* trigonal ordered Hf₀.₅Zr₀.₅S₂ (P3̄m1): PBE+D3(BJ) volume 21.7 Å³/atom
* trigonal ordered CdSe₀.₂₅Te₀.₇₅ (P3m1), +2% biaxial strain in the (0001) plane: bond-order (force field) volume 33.1 Å³/atom
* monoclinic PdPtSe₄ (P2₁/c), +2% uniaxial strain along [010]: rev-vdW-DF2 volume 22.6 Å³/atom
* orthorhombic ordered TiGa₀.₅Al₀.₅ (Cmmm), +0.75% biaxial strain in the (100) plane: PBEsol volume 15.6 Å³/atom
* wurtzite InN (P63mc), -1.5% uniaxial strain along [0001]: AM05 volume 15.4 Å³/atom; vs observed: unstrained InN (P63mc): volume = 15.39 Å³/atom (diffraction)
* orthorhombic V₂GeO₄F₂ (Pnma): PET-OMat-S (machine-learned potential) volume 12.1 Å³/atom; vs observed: volume = 11.33 Å³/atom (diffraction)
* hexagonal ordered Mg₀.₅Cd₀.₅C₆ (P6/mmm): PBEsol volume 11.8 Å³/atom
* trigonal Ge₂SbGaTe₅ (P3m1), +3% biaxial strain in the (0001) plane: rev-vdW-DF2 volume 28.9 Å³/atom
* alpha-AlF3 (R-3c), at 6 GPa: PBE volume 10.2 Å³/atom; vs observed: AlF3 (R-3c) at ambient pressure: volume = 10.90 Å³/atom (diffraction)
* trigonal GaIn₃N₃As (P3m1), +2% biaxial strain in the (11-20) plane: r2SCAN volume 17.5 Å³/atom
* orthorhombic NbTi₂CN₂ (Amm2), +1% biaxial strain in the (100) plane: PET-OMAD-S (machine-learned potential) volume 10.1 Å³/atom
* tetragonal ordered In₀.₅Ga₀.₅Se (P4/mmm), +4.5% biaxial strain in the (001) plane: vdW-DF-cx volume 24.1 Å³/atom
* orthorhombic NbYO₄ (Cmmm): PBE volume 13.5 Å³/atom; vs observed: NbYO4 (C2/c): volume = 12.22 Å³/atom (diffraction)
* monoclinic Li₆S₂HI (C2): PBEsol volume 17.7 Å³/atom
* orthorhombic AlNi₂As (Pmn2₁): r2SCAN volume 13.2 Å³/atom
* orthorhombic ordered In₀.₅Ga₀.₅As₀.₅P₀.₅ (I2₁2₁2₁): PBEsol volume 23.9 Å³/atom
* MoP (P-6m2): SevenNet-l3i5 (machine-learned potential) volume 14.6 Å³/atom; vs observed: volume = 14.35 Å³/atom (diffraction)
* CrFeO3 (R3c): rigid-ion Morse (force field) volume 9.7 Å³/atom
* cubic AsS (Fm3̄m): PBE volume 19.3 Å³/atom; vs observed: AsS (P21/c): volume = 24.92 Å³/atom (293 K, diffraction)
* In3Ga2P2As3 (R3m): PBE volume 26.0 Å³/atom
* cubic Nb (Fm3̄m): PBEsol volume 18.3 Å³/atom; vs observed: Nb (Im-3m): volume = 17.98 Å³/atom (diffraction)
* tetragonal Bi₂SnTe₄ (I4̄m2): PET-OMat-S (machine-learned potential) volume 36.1 Å³/atom
* Ni (Fm-3m): PBE volume 10.9 Å³/atom; vs observed: volume = 10.94 Å³/atom (293 K, diffraction)
* trigonal Ir₆Fe₃GeSi₂ (P3̄m1): MACE-MPA-0 (machine-learned potential) volume 13.8 Å³/atom
* monoclinic ordered Rb₀.₅Na₀.₅HO (Pm), -2% uniaxial strain along [001]: SevenNet-0 (machine-learned potential) volume 17.0 Å³/atom
* hexagonal CoTe (P6₃/mmc): MACE-MPA-0 (machine-learned potential) volume 17.7 Å³/atom
* cementite-type Pd₃P, -0.8% uniaxial strain along [010]: PBEsol volume 14.2 Å³/atom; vs observed: unstrained Pd3P (Pnma): volume = 14.35 Å³/atom (diffraction)
* cubic perovskite CdCsF₃ (Pm3̄m), +1% biaxial strain in the (111) plane: LDA volume 17.1 Å³/atom
* tetragonal SnHfO₄ (P4/mmm): LDA volume 10.7 Å³/atom
* NbW3S8 (Imm2), -3% biaxial strain in the (010) plane: rev-vdW-DF2 volume 17.3 Å³/atom
* hexagonal ZnS (P6₃mc), +1% biaxial strain in the (0001) plane: Stillinger-Weber (force field) volume 19.9 Å³/atom; vs observed: unstrained ZnS (8-layer polytype, P63mc): volume = 19.71 Å³/atom (diffraction)
* α-Ga₂O₃ (R3̄c), +1.6% biaxial strain in the (0001) plane: PBEsol volume 9.9 Å³/atom; vs observed: unstrained Ga2O3 (C2/m): volume = 10.44 Å³/atom (273 K, diffraction)